Benchmark for CuRe2O8 (C2/m)

Net moment: calculated: r2SCAN+rVV10 0 μB/atom; r²SCAN 0.091 μB/atom | measured: 0.09091 μB (saturation moment per atom, powder, 2 K, VSM M-H curve to 9 T)